r²SCAN predicts that lithium chromium oxide (space group C2/m, No. 12) has a largest on-site spin moment of 2.798 Bohr magnetons. When LiCrO2 (R-3m) is measured, the ordered moment is 2.68 μB (for Cr, give or take 0.13).